Calculated properties

With r2SCAN+U, we obtain for monoclinic As4Co3Mg3O16 (P2_1/c) a maximum magnetic moment on an individual atom of 2.56 μ_B, a magnetization of 0.00 T and a lowest energy among non-FM spin configurations, referenced to FM of -6 meV per magnetic atom.
With r2SCAN+U, we obtain for Mg4VO5 (I4/m) a maximum magnetic moment on an individual atom of 2.20 μ_B, a magnetization of 0.00 T and a lowest energy among non-FM spin configurations, referenced to FM of -41 meV per magnetic atom.
Calculations on tetragonal FePd3 (I4/mmm) with r²SCAN yield a maximum magnetic moment on an individual atom of 3.52 μ_B, a magnetization of 0.85 T, an absolute spin polarisation at the Fermi level of 33 % and a lowest energy among non-FM spin configurations, referenced to FM of 124 meV per magnetic atom. Experiment gives FePd3 (Cu3Au type, Pm-3m) a saturation moment per atom of 1 μB (approximate value). Experiment gives FePd3 (Pm-3m) an ordered moment of 2.86 μB (for Fe, ordered alloy, neutron diffraction).
With GGA-PBEsol, we obtain for tetragonal Fe3Mn2Sb4 (P4_2/m) (remark: the magnetic order is undecided) a maximum magnetic moment on an individual atom of 2.45 μ_B, a magnetization of 0.66 T, an absolute spin polarisation at the Fermi level of 0.00 % and a lowest energy among non-FM spin configurations, referenced to FM of 0.0 meV per magnetic atom.
With r²SCAN, we obtain for tetragonal O4Sr2Ta (I4/mmm) a maximum magnetic moment on an individual atom of 0.22 μ_B, a magnetization of 0.00 T, an absolute spin polarisation at the Fermi level of 0.00 % and a lowest energy among non-FM spin configurations, referenced to FM of -16 meV per magnetic atom.
Calculations on triclinic Ca2Mg3NiO24Pb2Sr4W4 (P-1) with r²SCAN (remark: the magnetic order is undecided) yield a maximum magnetic moment on an individual atom of 1.65 μ_B, a magnetization of 0.05 T and a lowest energy among non-FM spin configurations, referenced to FM of -0.2 meV per magnetic atom.
Calculations on orthorhombic gadolinium hafnate (Pmm2) with r²SCAN (remark: the magnetic order is undecided) yield a maximum magnetic moment on an individual atom of 6.85 μ_B, a magnetization of 0.00 T and a lowest energy among non-FM spin configurations, referenced to FM of -2.5 meV per magnetic atom.
Calculations on hexagonal BaGd3O13Si3Y (P6_3) with r²SCAN (remark: the magnetic order is undecided) yield a maximum magnetic moment on an individual atom of 6.84 μ_B, a magnetization of 0.00 T and a lowest energy among non-FM spin configurations, referenced to FM of -1 meV per magnetic atom.
With r²SCAN, we obtain for cubic CuO4Pt3 (Pm-3n) (remark: the magnetic order is undecided) a maximum magnetic moment on an individual atom of 0.11 μ_B, a magnetization of 0.02 T, an absolute spin polarisation at the Fermi level of 51 % and a lowest energy among non-FM spin configurations, referenced to FM of 3 meV per magnetic atom.
Calculations on tetragonal BaLaOs2SSnZr3 (P4/nmm) with r²SCAN yield a maximum magnetic moment on an individual atom of 0.23 μ_B, a magnetization of 0.00 T, an absolute spin polarisation at the Fermi level of 0.00 % and a lowest energy among non-FM spin configurations, referenced to FM of -11 meV per magnetic atom.
Calculations on monoclinic HfSe16TcTi2Zr4 (C2/m) with r2SCAN+rVV10 (remark: the magnetic order is undecided) yield a maximum magnetic moment on an individual atom of 2.04 μ_B, a magnetization of 0.06 T and a lowest energy among non-FM spin configurations, referenced to FM of -7 meV per magnetic atom.
With GGA-PBEsol, we obtain for triclinic Se8V5 (P-1) a maximum magnetic moment on an individual atom of 1.38 μ_B, a magnetization of 0.00 T, an absolute spin polarisation at the Fermi level of 0.00 % and a lowest energy among non-FM spin configurations, referenced to FM of -15 meV per magnetic atom.
With HSE, we obtain for rhombohedral Mn15S16Sr (R-3m) a maximum magnetic moment on an individual atom of 4.45 μ_B, a magnetization of 0.10 T and a lowest energy among non-FM spin configurations, referenced to FM of -61 meV per magnetic atom.
With r²SCAN, we obtain for 6H-perovskite Ba3NiO9Ru2 a maximum magnetic moment on an individual atom of 1.72 μ_B, a magnetization of 0.00 T and a lowest energy among non-FM spin configurations, referenced to FM of -27 meV per magnetic atom.
Calculations on K5Mn2O8(O2)2 (P-1) with r²SCAN yield a maximum magnetic moment on an individual atom of 0.74 μ_B, a magnetization of 0.00 T and a lowest energy among non-FM spin configurations, referenced to FM of -2 meV per magnetic atom.
Calculations on tetragonal NiPt (P4/mmm) with r²SCAN (remark: the magnetic order is undecided) yield a maximum magnetic moment on an individual atom of 1.04 μ_B, a magnetization of 0.55 T, an absolute spin polarisation at the Fermi level of 65 % and a lowest energy among non-FM spin configurations, referenced to FM of 4 meV per magnetic atom. Experimentally, Ni0.5Pt0.5 (alloy, Fm-3m) has an ordered moment of 0.28 μB (for Ni, magnetic diffuse neutron scattering) and a saturation moment per atom of 0.22 μB (average moment per atom).
With r²SCAN, we obtain for orthorhombic As3Mn5 (Imm2) (remark: the magnetic order is undecided) a maximum magnetic moment on an individual atom of 3.97 μ_B, a magnetization of 0.33 T, an absolute spin polarisation at the Fermi level of 27 % and a lowest energy among non-FM spin configurations, referenced to FM of -291 meV per magnetic atom.
Calculations on Mg3Co4Al8 (Fm-3m) with r²SCAN yield a maximum magnetic moment on an individual atom of 1.62 μ_B, a magnetization of 0.01 T, an absolute spin polarisation at the Fermi level of 14 % and a lowest energy among non-FM spin configurations, referenced to FM of 20 meV per magnetic atom.
With r2SCAN+U, we obtain for monoclinic As2Cs2FeLiO8 (Pc) a maximum magnetic moment on an individual atom of 3.77 μ_B, a magnetization of 0.00 T and a lowest energy among non-FM spin configurations, referenced to FM of -10 meV per magnetic atom.
Calculations on orthorhombic AlCrO6V2 (Ibca) with HSE yield a maximum magnetic moment on an individual atom of 2.44 μ_B and a lowest energy among non-FM spin configurations, referenced to FM of -16 meV per magnetic atom.
With r²SCAN, we obtain for WMn3Si4 (R3) a maximum magnetic moment on an individual atom of 2.52 μ_B, a magnetization of 0.82 T, an absolute spin polarisation at the Fermi level of 6 % and a lowest energy among non-FM spin configurations, referenced to FM of 32 meV per magnetic atom.
Calculations on rhombohedral O6RuSr4 (R-3c) with r²SCAN yield a maximum magnetic moment on an individual atom of 1.17 μ_B, a magnetization of 0.00 T and a lowest energy among non-FM spin configurations, referenced to FM of -7 meV per magnetic atom.
Calculations on trigonal Co26KNi (P-3) with r²SCAN yield a maximum magnetic moment on an individual atom of 1.98 μ_B, a magnetization of 1.58 T, an absolute spin polarisation at the Fermi level of 61 % and a lowest energy among non-FM spin configurations, referenced to FM of 18 meV per magnetic atom.
With r²SCAN, we obtain for orthorhombic Fe2Ga5Si (Pnnm) a maximum magnetic moment on an individual atom of 0.59 μ_B, a magnetization of 0.10 T, an absolute spin polarisation at the Fermi level of 100 % and a lowest energy among non-FM spin configurations, referenced to FM of 12 meV per magnetic atom.